Compound & Space group & Case & measured & Theory & Remark & Result \\
\hline
solid Mo4F20 & - & molecular crystal, space group C2/m, 1 formula unit per primitive cell & - & rev-vdW-DF2 & - & d_avg(Mo–F) 1.917 Å; intermolecular d_min(F···F) 2.68 Å; shortest intermolecular molybdenum–fluorine contact distance 3.55 Å \\
atomic F adsorbed on hydroxylated monoclinic ZrO2(-111), with 2.3 terminal OH, 2.3 bridging OH and 2.3 H2O per nm² & - & at an adsorbate coverage of 0.75 per square nanometre & - & ωB97M-V//r2SCAN+rVV10 & not checked against measurements & adsorbate binding energy E_b (more negative = stronger binding) -2.30 eV; E_ad referenced to 0.5 F2 -1.49 eV \\
reaction CpH* → (Cp)* + H* on Ni/Si-terminated NiSi(010) (axes b < a < c) & - & - & - & rev-vdW-DF2 & not checked against measurements & energy change of the surface reaction, each species adsorbed on its own 0.05 eV \\
ZrNbP & Pnma & lattice parameters b < a < c & a = 6.886, b = 3.571, c = 8.337 Å (diffraction, on the paper's own axes) & r²SCAN & - & length of lattice vector a 6.896 Å; b-axis length 3.575 Å; cell length c 8.321 Å \\
W(C2H5)F2* dissociation into WF2* and C2H5* on W(110) & - & - & - & RPBE//rev-vdW-DF2 & - & forward barrier E_a,fwd, referenced to the adsorbed reactant 0.63 eV \\
pair of bare Cu(111) and, as its reference, amorphous SiO2 with 4.1 OH/nm² & - & initial uptake of HfCl4 after the inhibitor butyl(dimethylamino)dimethylsilane (100 Pa; a full layer wherever it stays), precursor pressure of 10 Pa & - & transition-state theory on optB88-vdW//r2SCAN+rVV10 (no better than guessing on published processes) & r2SCAN+rVV10 missed its lab check on sticking probabilities; first steps on ideal surfaces, not a film's selectivity; one patch of a glass that a learned potential made; the limits are for a further step that takes 1 s or no time; the slab has a lower form; this approach missed its lab check on selectivity; uptake on Cu(111) is rough; uptake on SiO2 may be too high & lower bound on log10(r_uptake on Cu(111) / r_uptake on SiO2) at 150 °C -4.7; lower bound on log10(r_uptake on Cu(111) / r_uptake on SiO2) at 250 °C -6.1; lower bound on log10(r_uptake on Cu(111) / r_uptake on SiO2) at 350 °C -7.0; log10(uptake rate on Cu(111) / uptake rate on SiO2) at 150 °C, upper limit 3.3; log10(uptake rate on Cu(111) / uptake rate on SiO2) at 250 °C, upper limit 3.5; log10(uptake rate on Cu(111) / uptake rate on SiO2) at 350 °C, upper limit 3.6 \\
sinoite (disilicon dinitride oxide) & - & Pd_i & - & HSE06 & a lower state may be missing; this method missed its lab check on levels & zero-phonon line for electron capture in charge state +1 4.09 eV; lattice reorganization energy λ (e⁻ capture, initial q = +1) 1.16 eV; average phonon energy for electron capture in charge state +1 68 meV; classical nonradiative multiphonon (NMP) barrier for electron capture in charge state +1 1.86 eV; luminescence peak if a centre of charge +1 captures an electron radiatively 2.93 eV; PL band width W(300 K) for electron capture by the +1 state 0.71 eV \\
pair of neutral V and Pd atoms in vacuum & - & lowest electronic state found, relative to the separated-atom limit & - & scalar-relativistic LDA & not checked against measurements & interaction energy at a separation of 2 Å -3.294 eV \\
bare C54-TiSi2(001) & - & reaction MoO2Br2 → MoOBr2* + O*, 1.57 nm² cell & - & rev-vdW-DF2//r2SCAN+rVV10 & not checked against measurements; other bonds change too; the slab has a lower form & energy of the adsorbed products relative to the separated reactants -5.28 eV \\
low-cristobalite SiO2 (101) facet terminated by single silanols at 4.9/nm² & - & Cl atom (in C3H7Cl3MoO; bonded to Mo; accepting an H bond from O; one of 3 alike) of the adsorbed product of the step O-MoCl4* + iPrOH → O-MoCl3(OiPr)* + HCl (earlier: MoCl5 binds at O-H and loses Cl as HCl), surface concentration Γ = 0.61 nm⁻² & - & r2SCAN ΔSCF on r2SCAN+rVV10 geometries & not checked against measurements; the product may have lower forms & Cl 2p3/2 XPS chemical shift referenced to the Cl atom bonded to H in the free HCl molecule -2.96 eV; initial-state contribution to the Cl 2p3/2 core-level shift relative to Cl bonded to H in gas-phase HCl -0.44 eV; final-state effect on the Cl 2p3/2 core-electron binding energy shift from Cl bonded to H in gaseous HCl -2.52 eV \\
tetragonal HfO2:Ce (P42/nmc, Ce at 6.25% of cations) & - & Hf30Ce2O64 SQS supercell, one configuration, matched to the polar phase's (111) plane at -1% biaxial strain, own lowest-energy orientation & - & LDA & the same calculation in r2SCAN+rVV10 missed its lab check; the tetragonal cell is distorted, and is tetragonal only on average & energy relative to the polar orthorhombic Pca2_1 film 55.5 meV per formula unit \\
pair of neutral H and Re atoms in vacuum & - & lowest electronic state found, relative to the separated-atom limit & - & scalar-relativistic PBE0 & not checked against measurements; lacks spin-orbit coupling, which matters here & interaction energy at a separation of 0.45 Å 178.6 eV; interaction energy at a separation of 0.5 Å 131.3 eV; interaction energy at a separation of 0.6 Å 73.27 eV; interaction energy at a separation of 0.7 Å 42.16 eV; interaction energy at a separation of 0.8 Å 24.51 eV; interaction energy at a separation of 0.9 Å 13.97 eV \\
self-trapped holes (a peroxide at charge +2) in amorphous InGaZnO4 (cooled at 3 K/ps) & - & on atoms within a few Å of an O site at the top of the valence band, originally bonded to Ga at 1.84 Å, Ga at 1.90 Å, Zn at 1.97 Å, In at 2.22 Å & - & r²SCAN & a learned potential made the glass; not checked against measurements, and a related check on crystals missed; one site in one model; the holes would rather be in the valence band & (2+/0) defect level below the bottom of the conduction band 1.56 eV; (2+/0) defect level above the top of the valence band -0.02 eV \\
wurtzite-structure GaN containing 25 at.% calcium and 25 at.% germanium relative to total cations & - & zero external stress, random alloy modelled by one Ga24Ca12Ge12N48 SQS & - & HSE06 & the same calculation in r2SCAN+rVV10 missed its lab check & basal-plane high-frequency permittivity ε_∞,11, 3 ∥ c 5.23; electronic dielectric constant along [0001] 5.27 \\
EtOH adsorbed on Si(111), with one CH3 on each top Si atom & - & associative (non-dissociative) adsorption at 0.87 nm⁻² & - & r2SCAN+rVV10 & - & surface distortion energy 0.00 eV; adsorbate deformation energy 0.00 eV; interaction energy of adsorbate and substrate frozen in their adsorbed geometries -0.24 eV; nonlocal dispersion contribution to the adsorption energy -0.14 eV \\
the gas-phase dissociative ionization e⁻ + ZnMe2(PMe3) → ZnMe(PMe3)⁺ + CH3 + 2 e⁻ & - & - & - & r2SCAN-D4//ωB97X-D3(BJ) & not checked against measurements & thermochemical threshold at 0 K 7.33 eV \\
reaction Nb(cyclo[CCHCHCHCH])(Cp)* → Nb(Cp)* + cyclo[CCHCHCHCH]* on Si-terminated NbSi2(10-12) & - & - & - & RPBE//rev-vdW-DF2 & the barrier may be far too high, as the path may not begin at the reactant's lowest pose & forward barrier E_a,fwd, referenced to the adsorbed reactant 0.64 eV \\
gas-phase formation of Ga(C2H5)2I and C2H6 from Ga(C2H5)3 and HI by protonolysis & - & - & - & ωB97X-D3(BJ) & - & first reactant's reacting Ga–C bond length 1.98 Å; Ga–C Mayer bond order in the first reactant (reacting bond) 1.01; Hirshfeld atomic charge on gallium in reactant 1 0.50 e; second reactant's reacting H–I bond length 1.61 Å; second-reactant Mayer bond order for the H–I bond that undergoes reaction 0.99 \\
gas-phase reaction TiCl4 + H2 → TiHCl3 + HCl & - & - & - & r2SCAN-D4//PBE0-D3(BJ) & not checked against measurements & reaction enthalpy change, ΔH_rxn (298 K) 180.0 kJ/mol \\
Ru(0001) with one hcp-bound O atom per four top-layer Ru atoms (2×2 periodicity) & - & N atom (in FN; bonded to F, and to 3 Ru of the surface) of reacted NF3 (split into FN (on Ru) and 2 × F (on Ru)), surface concentration Γ = 0.99 nm⁻² & - & RPBE ΔSCF on r2SCAN+rVV10 geometries & its lab check passed, but had no case like this; other products may be lower & Fermi-referenced N 1s XPS binding energy calibrated to a single measured peak 399.05 eV \\
SiO2/GaN(1-100) interface with a nearby oxygen vacancy & - & a-SiO2 side, 5.4 Å from interface 2, site with 2 Si nearest neighbors & - & r²SCAN & one site in one model; a metastable level in HSE06; the same calculation in HSE06 missed its lab check & thermodynamic charge transition level ε(+2/+1) referenced to the GaN valence band maximum 0.42 eV \\
gas-phase dissociative ionization e⁻ + SnMe2 → SnMe + CH3⁺ + 2 e⁻ & - & - & - & r2SCAN-D4//ωB97X-D3(BJ) & not checked against measurements & thermochemical threshold at 0 K 12.31 eV \\
N2O/Cu2O(111), clean surface & - & associative (non-dissociative) adsorption at 0.81 nm⁻² & - & r2SCAN+rVV10 & distant slab atoms move, so it may depend on the cell's size; the surface is metastable, as it has a lower form & minimum N-Cu distance between adsorbate N and surface Cu 1.83 Å; largest Δr(N–O) upon adsorption -0.006 Å; largest change in nitrogen-nitrogen bond length on adsorption 0.003 Å \\
AlN(10-10) with one OH on each surface Al atom and one H on each surface N atom & - & surface Al atom (bonded to 4 N; 2.6 Å below the surface's top heavy atom; one of 6 alike) & - & HSE06 ΔSCF on r2SCAN+rVV10 geometries & its lab check passed, but had no case like this; the surface is metastable, as it has a lower form; its calibration, in a metal, may not carry over & Al 2p3/2 core-electron binding energy (CEBE) relative to vacuum after calibration to a single measured line 78.50 eV \\